We ran HSEsol on a substitutional Cd impurity at the Al site (next to 4 As) in rhombohedral Al2PAs (R3m, rhombohedral) (1 out of 16) and found that its calculated max. energy gap near E_F is 1.414 eV and its calculated energy gap between occupied and unoccupied states is 0.000 eV.
When a substitutional vanadium impurity at the W site (site 3 of 4) in orthorhombic MoW (Pmm2, orthorhombic) (1 out of 16) is calculated with DFT (PBEsol), the ΔE_sub is -0.46 eV.
When the (001) alpha-cristobalite germanium dioxide surface (7.3-Å-thick slab) is calculated with PBE+D3(BJ), the CBM depth below vacuum is 5.90 eV.
We ran PBE+D3(BJ) on a substitutional Ge impurity at the P site (next to 1 Al and 3 In) in trigonal AlIn2P3 (P3m1, trigonal) (1 out of 12) (remark: doubtful: the moment doesn't fit the electron count, so bands are partly filled on this k-mesh) and found that its cell spin magnetic moment is 0.515 μB and its largest atomic spin magnetic moment is 0.106 μB.
When a neutral lattice vacancy (site 2 of 2) in 9R lithium (48-atom supercell) is calculated with rSCAN, the N(E) within ~0.4 eV of E_F is 0.435 states/eV per atom.
We ran DFT (PBE) on the (100) face of tetragonal ZrTiO4 (zirconium titanate) (I-4m2, tetragonal) (7.7-Å-thick slab) (remark: doubtful: it includes the strain energy of another functional's geometry) and found that its specific surface energy is 0.57 J m⁻².
When a 2D form of monoclinic BiSbSe2Te (C2/m, monoclinic) (2-layer-thick film) is calculated with PBE0@PBE, the calculated energy gap is 1.42 eV. In experiments on bulk BiSbSe2Te (alloy, R-3m), the band gap is 0.26 eV (5 K, onset of infrared transmittance).
When a neutral missing S atom (next to 3 Sn) in trigonal PtSnS2Se2 (P3m1, trigonal) (24-atom supercell) is calculated with rev-vdW-DF2, the calculated max. energy gap near E_F is 0.380 eV and the calculated energy gap between occupied and unoccupied states is 0.380 eV.
We ran MACE-MPA-0 (machine-learned potential) on Na2TaNbS6 (R3) and found that its elastic stiffness coefficient c11 is 76.87 GPa, its elastic stiffness coefficient c12 is 48.74 GPa, its elastic stiffness coefficient c13 is 32.59 GPa, its elastic stiffness coefficient c33 is 63.77 GPa, its elastic stiffness coefficient c44 is -4.38 GPa and its highest Gamma-point phonon wavenumber of the calculated cell is 445.6 cm-1.
We ran DFT (PBEsol) on a neutral Sr vacancy in Sr2MgB2S6 (C2/m) (33-atom cell) and found that its calculated max. energy gap near E_F is 1.802 eV and its calculated energy gap between occupied and unoccupied states is 1.802 eV.
We ran PW91 on the (0001) face of rhombohedral Y2O3 (yttrium oxide) (R-3c, rhombohedral) (5.1-Å-thick slab) and found that its CBM depth below vacuum is 1.49 eV. In the lab, Y2O3 (Ia-3) shows an electron affinity of 1.84 eV.
When the (11-20) h-magnesium oxide surface (7.0-Å-thick slab) is calculated with DFT-LDA, the CBM depth below vacuum is 2.41 eV. Measurements on MgO (rocksalt, Fm-3m) find an electron affinity of 0.85 eV (300 K).
When the (100) orthorhombic PdIrSi2 surface (Pmn2_1, orthorhombic) (3.5-Å-thick slab) is calculated with DFT (r2SCAN), the N(E) within ~0.4 eV of E_F is 0.557 states/eV per atom.
When tetragonal Ti2CTe2 (I4/mmm, tetragonal) is calculated with DFT-LDA, the N(E) within ~0.2 eV of E_F is 0.989 states/eV per atom.
We ran DFT (PBE) on the (0001) D019 SnMg3 surface (7.8-Å-thick slab) and found that its workfunction is 3.29 eV.
We ran DFT (PBE) on rhombohedral YLaGa2O6 (R32, rhombohedral) and found that its V/N is 11.8 A^3/atom.
We ran hybrid DFT (HSE06) on the (11-20) rhombohedral Al5As4Sb surface (R3m, rhombohedral) (4.1-Å-thick slab) and found that its ionization potential is 5.98 eV.
When LaAlO3 (Imma) is calculated with SevenNet-0 (machine-learned potential), the V/N is 11.1 A^3/atom. Experiment gives LaAlO3 (Pm-3m) a volume of 11.08 Å³/atom (diffraction).
When the neutral Li interstitial in hexagonal MoSSe (P-6m2, hexagonal) (36-atom cell, μ_i = μ_i(pure element)) is calculated with PBE+D3(BJ) (remark: doubtful), the energy of formation is -1.14 eV.
When N substituting for C (site 6 of 6) in SnSi5C6 (P3m1) (1 in 24) is calculated with DFT-LDA, the ΔE_sub is -0.75 eV.
We ran PBE+D3(BJ) on a sheet of BiSb3Te6 (Pm) (1 layer) and found that its CBM depth below vacuum is 4.22 eV.
When a neutral missing P atom (site 2 of 4) in monoclinic Al2In3P4As (Cm, monoclinic) (30-atom supercell) is calculated with DFT (r2SCAN), the mean outward relaxation of the nearest neighbours around the defect is -0.255 angstrom and the max. displacement of host atoms is 0.533 angstrom.
When the (100) orthorhombic MoTi surface (Cmmm, orthorhombic) (11.1-Å-thick slab) is calculated with DFT (PBE), the specific surface energy is 2.44 J m⁻².
When A15 trivanadium silicide (Pm-3n, cubic) is calculated with DFT (r2SCAN), the unit cell dimension a is 4.682 angstrom. Experiment gives V3Si (Pm-3n) a = 4.722 Å (A15, with 0.25% Fe, Mn).